Simulation summary

With PBE+D3, we obtain for CaV2O6 (calcium metavanadate) in C2/m (remark: of the electrons alone, at long wavelengths) an index of refraction of 2.02 and a birefringence of 0.293.
With r2SCAN, we obtain for wurtzite beryllium oxide (structure from r2SCAN with the rVV10 vdW correction) (remark: of the electrons alone, at long wavelengths) an index of refraction of 1.72 and a birefringence of 0.0160. As measured, it has a refractive index of 1.719 (hexagonal, 293 K) and a size of the birefringence of 0.015 (bromellite, at 589 nm).
Calculations on KTP-type rubidium titanyl arsenate with r2SCAN+D3 (remark: of the electrons alone, at long wavelengths) yield an index of refraction of 1.90 and a birefringence of 0.112. In experiments on it, the refractive index is 1.8294 (at 633 nm, least principal value) and the size of the birefringence is 0.0782 (at 1064 nm).
With PBE0, we obtain for rocksalt potassium bromide in Fm-3m (remark: of the electrons alone, at long wavelengths) an index of refraction of 1.55 and a birefringence of 0.000. In the lab, KBr (Fm-3m) shows a refractive index of 1.527 (at 9724 nm, 295.15 K).
Calculations on 3C-SiC in F-43m (on the r2SCAN structure) with r2SCAN with independent particles and G0W0's gap, at 589 nm yield an index of refraction of 2.50 and a birefringence of 0.000. In the lab, it shows a refractive index of 2.64 (3C, at 620 nm, 293 K). In the lab, SiC (hexagonal (synthetic moissanite), P63mc) shows a size of the birefringence of 0.043 (single crystal, at 589 nm).
With B3LYP, we obtain for zircon-type ZrSiO4 (remark: of the electrons alone, at long wavelengths) an index of refraction of 1.92 and a birefringence of 0.0565. When it is measured, the refractive index is 1.923 (zircon, white light) and the size of the birefringence is 0.059 (zircon, at 589 nm).
Calculations on double perovskite strontium yttrium tantalate with revPBE+D3 (remark: of the electrons alone, at long wavelengths) yield an index of refraction of 2.08 and a birefringence of 0.0119.
Calculations on Li1 Mg1 O4 V1 in Cmcm (geometry optimized at the r²SCAN-D4 level) with r2SCAN (remark: of the electrons alone, at long wavelengths) yield an index of refraction of 1.85 and a birefringence of 0.0213.
With LDA, we obtain for rhombohedral boron carbide (remark: of the electrons alone, at long wavelengths) an index of refraction of 2.87 and a birefringence of 0.283. In the lab, it shows a refractive index of 3.231 (trigonal, at 589 nm).
Calculations on KVO3 (potassium metavanadate) in Pbcm with PBEsol (remark: of the electrons alone, at long wavelengths) yield an index of refraction of 1.83 and a birefringence of 0.150. In the lab, it shows a refractive index of 1.842 (at 589 nm, middle principal value) and a size of the birefringence of 0.142.
With r2SCAN, we obtain for In2Te3 (indium(III) telluride) in Imm2 (structure from r2SCAN with the rVV10 vdW correction) (remark: of the electrons alone, at long wavelengths) an index of refraction of 3.03 and a birefringence of 0.0114.
Calculations on rocksalt lead sulfide with r2SCAN (remark: of the electrons alone, at long wavelengths) yield an index of refraction of 3.74 and a birefringence of 0.000. When it is measured, the refractive index is 4.3 (galena, at 589 nm).